With r2SCAN+rVV10, we obtain for a F(O) center in rhombohedral Ga₂CO (space group R3m) (1 in every 7 substituted) a ΔE_sub of 0.9 eV.
With GFN1-xTB (tight binding), we obtain for PbSi3C4 (space group P-43m) a volume per atom of 12 Å³/atom.
Calculations on tetragonal B₂Te₅ (space group I4/m) with r²SCAN yield a lattice parameter a of 7.914 Å, a lattice parameter c of 6.150 Å, a crystal density of 5.686 g/cm3, a mean nearest-neighbor separation of 2.392 Å and a minimum distance between any two atoms of 2.283 Å.
With rVV10, we obtain for a neutral Mo vacancy in 2H-MoTe2 (space group P63/mmc) (24-atom cell, Te-rich) a formation energy of 2.2 eV.
Calculations on a neutral Ga vacancy in a sheet of InGaSeTe (36-atom cell) with PBEsol yield a vertical height h between the lowest and highest atoms of 5.436 Å, an average outward movement of the atoms coordinating the defect site of -0.561 Å and a maximum change in position of a host atom of 1.808 Å.
With PBE, we obtain for TaNbC2 (space group P-6m2) a density of states N(E) averaged over approximately E_F ± 0.4 eV of 0.417 states/eV per atom.
With LDA, we obtain for trigonal CrSbS₃ (chromium antimony trisulfide) (space group P3m1) a density of states N(E) averaged over approximately E_F ± 0.2 eV of 0.465 states/eV per atom, a spin polarization near E_F of 77.77 % and a maximum local spin moment of 2.639 μB. In experiments on CrSbS3 (Pnma), the ordered moment is 2.37 μB (for Cr, neutron powder diffraction).
Calculations on a freestanding sheet of monoclinic SnPtSSe₃ (space group Pm) (N = 4 layers) with PBEsol (remark: doubtful: the gap is so narrow that the bands may be inverted) yield a m_h* (harmonic average over directions) of 0.523 m_0.